Calculated properties

vdW-DF-cx run on CdCs2F4 (No. 139), (001) facet, 7.4 Å thick film finished: ionization energy = 5.49 eV
GGA-PBEsol run on θ-alumina (No. 12), neutral point defect V_{Al} (4-fold site), supercell size: 30 atoms finished: total spin moment per cell = 2.999 Bohr magnetons, largest local magnetic moment (spin contribution) = 0.613 Bohr magnetons
GGA-PBE run on LiNb2O5 (No. 59), (010) facet, 12.1 Å thick film (remark: doubtful: it includes the strain energy of another functional's geometry) finished: surface energy per unit area = 0.48 J/m2
DFT-LDA run on CaMgH4 (P21/m), (100) surface, 11.5 Å film finished: surface energy per unit area = 1.13 J/m2
HSE06 hybrid DFT run on barium chloride, (001) film, roughly 9 angstroms thick finished: ionization energy = 7.75 eV
GGA-PBE run on sodium bismuth sulfide (No. 43), (010) facet, 8.7 Å thick film finished: computed minimum vertical band gap = 0.935 eV; vs experimental value: NaBiS2 (alloy, Fm-3m): band gap 1.4 eV (nanostructure, optical absorption)
GGA-PBE run on Hf2Si8TaZr (No. 21) finished: average distance from Ta to its 14 nearest neighbors = 2.928 angstrom
optB88-vdW run on CdTe2Zn (No. 122), neutral point defect V_{Zn}, 32-atom simulation cell, with respect to the elemental phases (remark: doubtful: it includes the strain energy of another functional's geometry) finished: formation energy E_f = 1.77 eV